First-principles data

| compound | symmetry | system | measured | functional | remark | cell volume per atom [Å3/atom] |
|---|---|---|---|---|---|---|
| trigonal intermetallic Fe7Al2 | P-3m1 | +2.4% (0001) biaxial strain | - | r2SCAN-L | - | 12.3 |
| monoclinic barium lead oxide BaPb2O3 | C2/c | - | - | MACE-MPA-0 (machine-learned potential) | - | 23.2 |
| cubic titanium iridium antimonide Ti6IrSb | Pm-3 | - | - | optB88-vdW | - | 16.7 |
| orthorhombic Li2SrGeSe2S2 | Fmm2 | - | - | HSE | - | 22.6 |
| wurtzite InAs | P63mc | - | InAs (F-43m): volume = 27.79 Å³/atom (diffraction) | HISS | - | 27.9 |
| orthorhombic WSi2C3 | Imm2 | -0.75% uniaxial strain parallel to [001] | - | r²SCAN | - | 11.2 |
| trigonal lanthanum yttrium copper germanide LaYCu2Ge2 | P-3m1 | - | - | r²SCAN | - | 20.5 |
| tetragonal cobalt niobium silicide Co2NbSi2 | I4/mmm | - | - | r2SCAN+SOC | - | 12.6 |
| tetragonal sodium tantalum arsenide NaTaAs2 | I-42d | - | - | HSEsol | - | 28.6 |
| rhombohedral calcium bismuth bromide Ca2BiBr | R-3m | +2% uniaxial strain parallel to [0001] | - | PET-OMat-S (machine-learned potential) | - | 34.2 |
| tetragonal barium lanthanum rhodium germanide BaLaRh2Ge2 | P4mm | - | - | HSE | doubtful: it relaxed to a cell whose proportions differ from the given one's by over 8% | 25.7 |
| monoclinic MgCd2AsClI2 | Pm | - | - | PET-MAD-S 1.6 (machine-learned potential) | - | 34.6 |
| trigonal tin oxide Sn6O | P-31m | - | - | PET-OMAD-S (machine-learned potential) | - | 23.3 |
| tetragonal Zn2SSe | P-4m2 | external pressure of 3 GPa | - | DFT-LDA | - | 19.3 |
| monoclinic intermetallic Hf2ZrZn3Al6 | C2/m | - | - | r²SCAN | - | 16.5 |
| hexagonal intermetallic SrPt3Ag2 | P6/mmm | - | - | SevenNet-0 (machine-learned potential) | - | 19.8 |
| TiPt | P21/m | - | TiPt (Pm-3m): volume = 16.26 Å³/atom (diffraction) | MACE-MPA-0 (machine-learned potential) | doubtful | 15.6 |
| BeZnTe2 | Pmn21 | -2.4% uniaxial strain along [001] | - | PET-MAD-S 1.6+D3(BJ) (machine-learned potential) | - | 24.8 |
| rhombohedral Ag2SnGeCl6 | R3 | - | - | r²SCAN | - | 29.0 |
| cubic calcium aluminum nitride Ca3AlN | Pm-3m | - | - | r²SCAN | - | 23.4 |
| CsNa2Bi | Pmmn | - | - | HSE | - | 41.4 |
| anti-ThCr2Si2-type Gd2BiO2 | - | +2% (001) biaxial strain | - | GGA-PBEsol | - | 20.7 |
| orthorhombic intermetallic YRhIn2 | Cmcm | +0.8% (100) biaxial strain | - | HSE | - | 21.7 |
| tetragonal tantalum ruthenium antimonide TaRu2Sb | P4/mmm | - | - | MS2 | - | 15.9 |
| ZnPbSn2P3Sb | P1 | - | - | DFT-LDA | - | 25.9 |
| trigonal manganese aluminum silicide Mn2AlSi2 | P-3m1 | - | - | r²SCAN | not the ground state | 13.8 |
| Lu2AsBi | R-3m | +2.4% biaxial strain in the (0001) plane | - | r²SCAN | - | 26.8 |
| trigonal molybdenum germanide Mo2Ge | P-3m1 | - | - | HSE | - | 15.1 |
| Ag2HgPbTe4 | I-42m | - | - | r²SCAN | - | 34.8 |
| cubic titanium gallium nitride TiGa3N4 | Pm-3m | - | - | GGA-PBEsol | - | 9.6 |
| Ti4AlGe | I422 | - | - | r2SCAN+SOC | - | 16.5 |
| tetragonal CdZnGe2Bi4 | I-4 | - | - | r²SCAN | - | 33.2 |